First-principles data

As measured, LiGaS2 (orthorhombic Pna21) has a band gap of 4.15 eV (single crystal, optical absorption). According to PBEsol+D3(BJ), tetragonal lithium gallium sulfide [No. 115] has a calculated direct band gap of 2.106 eV.
According to DFT (LDA), monoclinic InGaBSb3 [No. 9] has a calculated direct band gap of 0.491 eV.
At the HISS level, cubic Ba2YAuO6 [No. 225] shows a calculated direct band gap of 4.256 eV.
According to DFT-HSE06, monoclinic Cu2HgGeSTe2Se [No. 8] (using the Cu2HgSiSTe2Se cell parameters) (remark: doubtful) has a calculated direct band gap of 0.556 eV.
Experimentally, SiBiTe3 (R-3) has a band gap of 0.25 eV (infrared absorption edge). According to HSE06+D3, trigonal SiBiTe3 [No. 162] has a calculated direct band gap of 1.391 eV.
According to DFT-HSE06, rhombohedral ordered Cd0.8Mg0.2Se0.4Te0.6 [No. 160] has a calculated direct band gap of 1.145 eV.
At the HSE06+D3(BJ) level, cubic mercury(II) fluoride [No. 225] shows a calculated direct band gap of 2.859 eV.
At the QSGW level, orthorhombic yttrium scandate [No. 74] shows a calculated direct band gap of 6.542 eV.